Calculated properties

When ordered CuZnAs0.25P0.75 (space group P-43m) is calculated with PET-OMAD-S (machine-learned potential), the volume is 15.0 Å³/atom.

We ran PBE on Ti3Pd3GeSi2 (space group P-62m) (-1.2% biaxial strain in the (0001) plane) and found that its volume is 15.2 Å³/atom.

When rhombohedral GeTe (-2.4% biaxial strain in the (10-10) plane) is calculated with PBEsol, the volume is 25.6 Å³/atom. In experiments on unstrained GeTe (Fm-3m), the volume is 27.16 Å³/atom (diffraction).

We ran PBEsol on ordered SrHf0.5Ti0.5O3 (space group P4/mmm) (at 12 GPa) and found that its volume is 12.1 Å³/atom.

We ran LDA on Ga2Ta3 (space group P4/mbm) and found that its volume is 15.9 Å³/atom.

When TaCo2Sn (space group Fm-3m) is calculated with MACE-MPA-0 (machine-learned potential), the volume is 14.3 Å³/atom.

When FePt (space group Imm2) is calculated with MACE-MPA-0 (machine-learned potential), the volume is 14.1 Å³/atom. Experiment gives FePt (P4/mmm) a volume of 13.80 Å³/atom (diffraction).

When Fe4S3Te (space group P4mm) (+2% biaxial strain in the (001) plane) is calculated with PBE+D3(BJ) (remark: doubtful), the volume is 16.9 Å³/atom.

When LiAgTa2O6 (space group R3) is calculated with MACE-MPA-0 (machine-learned potential), the volume is 11.9 Å³/atom.

When LiHNb2O6 (space group R3) (at 6 GPa) is calculated with WC, the volume is 9.3 Å³/atom.

When Pb3S2Se (space group P3m1) (at 4 GPa) is calculated with PBE, the volume is 31.5 Å³/atom.

When ordered MnHf0.5Ti0.5O3 (space group R3) is calculated with LDA, the volume is 10.6 Å³/atom.

When TaSi2CGe2 (space group P3m1) is calculated with PBEsol, the volume is 15.4 Å³/atom.

We ran PBE on Mn2FeCo (space group Pmm2) (+1% uniaxial strain along [001]) (remark: doubtful) and found that its volume is 10.5 Å³/atom.

When NiCu (space group Cmmm) (at 12 GPa) is calculated with PET-OMat-S (machine-learned potential), the volume is 10.6 Å³/atom.

We ran PBEsol on ordered Hf0.5Zr0.5 (space group P-6m2) (+3% biaxial strain in the (0001) plane) and found that its volume is 22.9 Å³/atom.

We ran MACE-MPA-0 (machine-learned potential) on GaAl2N3 (space group Cm) (Cm order with 44% unlike pairs) and found that its volume is 11.0 Å³/atom.

When Pd3AgCoIn (space group P3m1) is calculated with MACE-MPA-0 (machine-learned potential), the volume is 16.1 Å³/atom.

We ran PBEsol on Ti2CS (space group P6_3/mmc) and found that its volume is 12.1 Å³/atom. Experiment gives it a volume of 12.49 Å³/atom (diffraction).

When ordered Mg0.5Zn0.5O (space group R3m) (at 8 GPa) is calculated with LDA, the volume is 11.0 Å³/atom.

We ran PET-MAD-S 1.6 (machine-learned potential) on NbSi4C5 (space group P3m1) and found that its volume is 11.1 Å³/atom.

We ran MACE-MPA-0 (machine-learned potential) on stibiocolumbite (SbNbO4) (-0.5% biaxial strain in the (001) plane) and found that its volume is 14.4 Å³/atom. As measured, unstrained SbNbO4 (Pna21) has a volume of 13.47 Å³/atom (diffraction).

When Co2AlBi (space group P2_1) (-0.5% uniaxial strain along [010]) is calculated with PET-MAD-S 1.6 (machine-learned potential), the volume is 14.7 Å³/atom.

When Y3GeN3O2 (space group Fmm2) is calculated with CHGNet 0.3.0 (machine-learned potential), the volume is 13.2 Å³/atom.